Simulation summary

When MnCoPt2Pd2Ni2 (Pmmm) (periodic 1/1 multilayer) is calculated with GGA-PBE, the magnetization M is 1.04 Bohr magnetons per atom.
When TaTiCo4Al2 (P4/mmm) (periodic 1/1 multilayer) is calculated with r²SCAN (remark: doubtful), the magnetization M is 0.43 Bohr magnetons per atom.
We ran GGA-PBE on FeCo2Ni (P4/mmm) and found that its magnetization M is 1.62 Bohr magnetons per atom.
We ran DFT-LDA on MnP (Pnma) and found that its magnetization M is 0.59 Bohr magnetons per atom. In the lab, it shows a saturation moment per atom of 0.65 μB (MnP type, saturation magnetisation).
We ran GGA-PBE on CoNiSSe (P-6m2) (2 + 2 superlattice) and found that its magnetization M is 0.06 Bohr magnetons per atom.
When FeNiSeTe (P3m1) (periodic 1/1 multilayer) is calculated with r²SCAN (remark: doubtful), the magnetization M is 0.54 Bohr magnetons per atom.
When a sheet of CoBr2 is calculated with LDA+U, the magnetization M is 1.00 Bohr magnetons per atom.
When FeCoPtNi (Pmmm) is calculated with GGA-PBE, the magnetization M is 1.41 Bohr magnetons per atom. When FeCoPtNi (alloy, Fm-3m) is measured, the saturation moment per atom is 1.452 μB (50 K, isothermal magnetization).
We ran HSE03 on PrTaTe (P4/nmm) and found that its magnetization M is 0.67 Bohr magnetons per atom.
When VMoSSeTe2 (P3m1) (periodic 1/1 multilayer) is calculated with r2SCAN+rVV10, the magnetization M is 0.16 Bohr magnetons per atom.
We ran GGA-PBE on Mn2CuCoSn2 (P-6m2) and found that its magnetization M is 1.19 Bohr magnetons per atom.
When CoCu (P-3m1) is calculated with GGA-PBEsol, the magnetization M is 0.82 Bohr magnetons per atom.